According to MACE-MPA-0+D3(BJ) (machine-learned potential), In₄SeS₃ (P6̄m2) has a K0 of 37 GPa.
At the EAM (force field) level, Fe₃Pt₃PdNi₅ (Pm) shows a K0 of 176 GPa.
According to MACE-MPA-0 (machine-learned potential), BaSrSnTiO₆ (Pmmm) has a K0 of 149 GPa.
According to GGA-PBEsol, FeGa₄ (Im3̄m) (remark: doubtful) has a K0 of 108 GPa.
According to MACE-MPA-0+D3(BJ) (machine-learned potential), CdHg₄STe₄ (Imm2) has a K0 of 40 GPa.
According to SevenNet-0 (machine-learned potential), Hf₃Co₃Ge₂Si (P6̄) has a K0 of 164 GPa.
At the PET-MAD-S 1.6 (machine-learned potential) level, rock-salt indium antimonide shows a K0 of 51 GPa. Measurements on InSb (zincblende, F-43m) find a bulk modulus of 47 GPa.
According to SevenNet-l3i5 (machine-learned potential), FeAlN₂O₈ (C2) has a K0 of 58 GPa.
According to GFN1-xTB (tight binding), SnGeSi₁₄ (P4̄m2) has a K0 of 82 GPa.
According to GGA-PBE, MgHgS₂ (P4̄m2) has a K0 of 53 GPa.
According to PET-OMat-S (machine-learned potential), ScBi₂FeO₆ (C2/m) has a K0 of 108 GPa.
At the r²SCAN level, lithium hexafluoromanganate(IV) (P4₂/mnm) shows a K0 of 59 GPa.
According to r²SCAN, fluorite-type PtIn₂ has a K0 of 108 GPa.
According to LDA, MnFe (Pm3̄m) has a K0 of 289 GPa.
According to PET-OMat-S (machine-learned potential), MnFe₂Co₃ (P4/mmm) has a K0 of 137 GPa.
According to PET-OMat-S (machine-learned potential), magnesium gallium selenide (I4̄2m) has a K0 of 35 GPa.
At the PET-OMat-S (machine-learned potential) level, iron vanadate (Cmmm) shows a K0 of 169 GPa. Experiment gives FeVO4 (P2/c) a bulk modulus of 174 GPa (high-pressure powder XRD).
At the GGA-PBE level, In₂GaAlAs₄ (Pmm2) (keeping the In₂GaAlSb₄ lattice) shows a K0 of 15 GPa.
According to SevenNet-l3i5 (machine-learned potential), LiSbSeTe (P3m1) has a K0 of 27 GPa.
According to GGA-PBEsol, nickel has a K0 of 227 GPa. Measurements on it find a bulk modulus of 180 GPa (fcc).
At the MACE-MPA-0 (machine-learned potential) level, LaNi2BO6 (R32) (remark: doubtful: it relaxed to a cell whose proportions differ from the given one's by over 8%) shows a K0 of 127 GPa.
According to PET-MAD-S 1.6+D3(BJ) (machine-learned potential), Hg₅S₃Se₂ (R3m) has a K0 of 53 GPa.
At the PET-OMat-S (machine-learned potential) level, In₃AlN₃Sb (Pm) shows a K0 of 78 GPa.
At the GGA-PBE level, MnS (Fm-3m) (remark: not the ground state) shows a K0 of 56 GPa. As measured, it has a bulk modulus of 72 GPa (alabandite, powder, isothermal, static compression).
At the GGA-PBEsol level, L12 TiZn3 (Pm-3m) shows a K0 of 116 GPa.
According to PET-OMat-S (machine-learned potential), Ti₄Pd₇Ge₆ (Im3̄m) has a K0 of 140 GPa.
According to MACE-MPA-0 (machine-learned potential), BaCoFeAs2 (I-4m2) has a K0 of 88 GPa.
According to PET-OMat-S (machine-learned potential), HfWZn₆ (P4/mmm) has a K0 of 131 GPa.
At the PET-MAD-S 1.6 (machine-learned potential) level, GeSi₈C₃ (Cm) shows a K0 of 94 GPa.
According to MACE-MPA-0 (machine-learned potential), GaAlSb2 (P3m1) has a K0 of 51 GPa.
According to SevenNet-l3i5 (machine-learned potential), CsCl-type AlRu has a K0 of 208 GPa. Experiment gives it a bulk modulus of 208 GPa.
According to GGA-PBE, PbLaNi2S6 (Fm-3m) has a K0 of 88 GPa.